First-principles data

[WC] CaPt₂Au₄ (I4/mmm, tetragonal): DOS near EF (about ±0.2 eV) = 0.415 states/eV per atom
[PBEsol] MoZrW₂C₄ (P2/m, monoclinic): DOS near EF (about ±0.2 eV) = 0.453 states/eV per atom, Hill-averaged shear modulus GH = 198.5 GPa, Young's modulus E in the Hill approximation = 498.4 GPa, Poisson's ratio (Voigt–Reuss–Hill average) = 0.256, vL (polycrystal) = 7.195 km/s, shear sound speed (polycrystalline) = 4.123 km/s
[r2SCAN] Fe₅Ga₃ (Cmmm, orthorhombic): DOS near EF (about ±0.2 eV) = 0.704 states/eV per atom, near-EF spin polarization = -49.09 %, largest single-site spin moment (m_max) = 2.620 Bohr magnetons
[v2-sregTM] Sn₄CSi₃ (Amm2, orthorhombic): DOS near EF (about ±0.2 eV) = 0.096 states/eV per atom
[rMS-RPBEl] PtPd₃Ni₄ (I4/mmm, tetragonal): DOS near EF (about ±0.2 eV) = 1.104 states/eV per atom, near-EF spin polarization = -70.14 %, largest single-site spin moment (m_max) = 0.881 Bohr magnetons
[optB88-vdW] ScPtPdCu (Pmmm, orthorhombic): DOS near EF (about ±0.2 eV) = 0.196 states/eV per atom, mean Fermi velocity ⟨vF⟩ = 4.290 10⁵ m/s
[optB88-vdW] MnPtNi₂ (P4/mmm, tetragonal): DOS near EF (about ±0.2 eV) = 1.044 states/eV per atom, mean Fermi velocity ⟨vF⟩ = 2.765 10⁵ m/s, near-EF spin polarization = 15.99 %, largest single-site spin moment (m_max) = 3.193 Bohr magnetons
[r2SCAN] Fe₂AlB₂ (Cmmm, orthorhombic), +3.6% uniaxial strain along [100], other dimensions held: DOS near EF (about ±0.2 eV) = 0.150 states/eV per atom, near-EF spin polarization = 58.47 %, largest single-site spin moment (m_max) = 1.621 Bohr magnetons, uniaxial normal stress (compression negative) = 15.23 GPa; vs lab value: Fe2AlB2 (Cmmm): ordered moment = 1.3 μB (for Fe, at 8 K, by neutron diffraction, on a powder)
[PBEsol] Ni₇Cu₂ (P3̄1m, trigonal): DOS near EF (about ±0.2 eV) = 1.486 states/eV per atom, near-EF spin polarization = -74.30 %, Hill-averaged shear modulus GH = 93.56 GPa, Young's modulus E in the Hill approximation = 245.2 GPa, C11 = 371.4 GPa, C12 = 150.7 GPa
[SCAN] Ba₂RhPdSn₄ (Amm2, orthorhombic), at 6 GPa: DOS near EF (about ±0.2 eV) = 0.406 states/eV per atom
[r2SCAN] Ag5Au2 (C2/m), +2% biaxial strain in the (100) plane: DOS near EF (about ±0.2 eV) = 0.260 states/eV per atom, elastic strain energy = 4.803 meV per atom, average in-plane stress (tensile positive) = 2.227 GPa
[LDA] AuSi₄Sb₂ (C2/m, monoclinic), -2% biaxial strain in the (001) plane: DOS near EF (about ±0.2 eV) = 0.298 states/eV per atom, elastic strain energy = 9.356 meV per atom, average in-plane stress (tensile positive) = -3.739 GPa